Calculated properties

LiSrTlCl6 (space group P312) / MACE-MPA-0 (machine-learned potential) / average volume per atom 28.8 Å³/atom
SrPb3Ga4O10 (space group P1) / PBEsol (remark: without LO-TO splitting) / top zone-centre optical mode 755 cm-1
Cd3ZnSe4 (space group R3m) / PBEsol (remark: without LO-TO splitting) / top zone-centre optical mode 221 cm-1
CdPbSn2Te4 (space group P2/m), on the lattice of MgPbSn2Te4 / r²SCAN-L / mean density of states in a window of roughly ±0.2 eV centred on E_F 0.106 states/eV per atom
MgMnPt2 (space group Pmmm), at 4.5 GPa / SevenNet-0 (machine-learned potential) / highest Γ-point phonon frequency of the simulation cell 273.8 cm-1
Li2CrOF5 (space group Cm), on the lattice of Li2MoOF5 / PBEsol / net magnetic moment μ 0.11 μB/atom
Ga2BP3 (space group P3m1), -2.4% uniaxial strain along [0001] / B3LYP / computed lowest direct bandgap 2.056 eV
HfTiZnGa (space group I-4m2) / RPA@r²SCAN / heat of formation -0.32 eV per atom
Hg2Mg4SeTe5 (space group P3m1), +0.8% uniaxial strain along [11-20] / PET-OMat-S (machine-learned potential) (remark: without LO-TO splitting) / top zone-centre optical mode 284 cm-1
InAlSb2 (space group P-4m2), at 2 GPa / M06-SX / computed lowest direct bandgap 1.612 eV
Mg3HfTi2Ir3Al3 (space group Imm2) / r2SCAN / heat of formation -0.72 eV per atom
MnSc2O (space group R3m) / r²SCAN+rVV10 / average volume per atom 15.1 Å³/atom
Cd5S4Te (space group I-4) / r2SCAN / effective mass of electrons 0.13 m_e
Ba2ZrHfO6 (space group P4/mmm) / HSE06 / theoretical density 7.262 g/cm³ / avg. NN distance r_NN 2.263 Å / a 4.183 Å / lattice parameter c 8.368 Å / ⟨d_NN⟩ (Hf site, 6-fold coordination) 2.090 Å
Ba2ZnAl7 (space group P-4m2) / revTPSS / average volume per atom 22.7 Å³/atom
Cd3Zn2S4Se (space group R3m), -1.5% uniaxial strain along [11-20], other dimensions held / BEEF-vdW / computed lowest direct bandgap 0.660 eV
ZnIn2GeO6 (space group P-3m1), on the lattice of ZnGa2GeO6 / r²SCAN0 / computed E_gap 2.40 eV
Y2GaAlN4 (space group I-4), on the lattice of In2GaAlN4 / SCAN / effective mass of electrons 0.76 m_e
In3GaSb2As2 (space group P3m1) / PBEsol0 (remark: doubtful: the k-mesh, or the interpolation on it, may be too coarse) / computed E_gap 0.49 eV
RuCuAl2 (space group Cmme) / LDA / average volume per atom 12.8 Å³/atom
In4Al2N5P (space group P3m1) / PET-MAD-S 1.6 (machine-learned potential) / Hill-averaged shear modulus G_H 53.82 GPa / VRH-averaged elastic modulus E 142.2 GPa / C11 205.3 GPa / C12 95.44 GPa / C13 87.42 GPa / C33 244.1 GPa
Zn6HfO8 (space group Fm-3m) / B1WC / computed E_gap 2.65 eV
CuTlSe2 (space group I-42d) / PBEsol / average volume per atom 25.1 Å³/atom; vs experiment: volume = 24.81 Å³/atom (diffraction)
Cs3LaSc2S6 (space group Cm) / DD-r²SCANH / computed lowest direct bandgap 4.040 eV